DFT results

PW91 predicts that antiperovskite Ca3PbO (Pm-3m) (at 1 GPa) has a volume per atom of 22.7 Å^3/atom. When Ca3PbO (Pm-3m) at ambient pressure is measured, the volume is 22.77 Å³/atom (diffraction).
HSE06@PBE gives ordered Sn$_{0.125}$Si$_{0.875}$C (Pm, monoclinic) a calculated minimum direct band gap of 2.514 eV.
HSEsol predicts that CuAu-type copper indium diselenide has a calculated minimum direct band gap of 0.595 eV. When CuInSe2 (chalcopyrite, I-42d) is measured, the band gap is 0.99 eV.
DFT (PBEsol) gives FeCoPtNi (Pmmm) (-2% uniaxial strain along [010]) a magnetic moment per atom of 1.37 μB per atom. In experiments on unstrained Fe0.25Co0.25Ni0.25Pt0.25 (alloy, Fm-3m), the saturation moment per atom is 1.464 μB (magnetization isotherm at 50 K).
DFT (PBEsol) gives CsCl-type YRh (remark: without LO-TO splitting) a highest-frequency Γ mode without LO–TO splitting of 146 cm^-1.
DFT (PBEsol) predicts that MgZn4O5 (R3m) (+1% biaxial strain in the (0001) plane) has a direction-averaged hole mass m$_{h}$ (harmonic mean) of 0.568 m_0, a strain energy of 1.790 meV atom⁻¹ and an average in-plane stress (σ$_{xx}$ + σ$_{yy}$)/2 (tensile > 0) of 2.450 GPa.
hybrid DFT (HSE06) gives ordered CdTe$_{0.75}$Se$_{0.25}$ (P$\bar{4}$3m, cubic) a calculated minimum direct band gap of 1.047 eV.
DFT (PBEsol) gives SnCdS$_{2}$ (P4mm, tetragonal) (pressure: 0.5 GPa) a mean magnitude of the group velocity on the Fermi surface of 3.941 10⁵ m/s.
DFT (r2SCAN) predicts that Zr$_{6}$CN$_{3}$ (R3, rhombohedral) has an a of 5.675 Å, a c of 15.83 Å, a mass density of 6.785 g/cm3, a nearest-neighbor distance averaged over all atoms of 2.274 Å, a shortest C–neighbor distance in the first coordination shell of 2.288 Å and a first-shell C bond distance (max.) of 2.329 Å.
LAK gives B5Sb3As2 (Imm2) (remark: doubtful: it includes the strain energy of another functional's geometry) an E$_{f}$ of 0.22 eV atom⁻¹.
PET-OMat-S (machine-learned potential) gives CsSnI$_{2}$Br perovskite (P4/mmm, tetragonal) (uniaxial [100] strain of +1%) a strain energy of 0.506 meV atom⁻¹ and a uniaxial stress σ (positive in tension) of 0.345 GPa.
DFT (PBE) gives Co$_{2}$PtSi$_{6}$ (Immm, orthorhombic) a density of states within about 0.2 eV of the Fermi energy of 0.302 states/eV per atom.
DFT-LDA predicts that a nanosheet of SnHgSeTe (remark: doubtful) has an electron affinity χ of 4.54 eV.
WC gives Ga3AlN4 (P3m1) a calculated minimum direct band gap of 2.439 eV. Experimentally, Ga3AlN4 (alloy, P63mc) has a band gap of 3.95 eV (film, 106 nm, 300 K, spectroscopic ellipsometry).
hybrid DFT (HSE06) predicts that TiGeSi$_{2}$O$_{8}$ (Immm, orthorhombic) (-2% (100) biaxial strain) has a calculated VBM–CBM gap of 3.42 eV.
TPSS gives LaYAl2O6 (Imm2) (+1.8% shear strain between [001] and [100]) a calculated minimum direct band gap of 4.297 eV.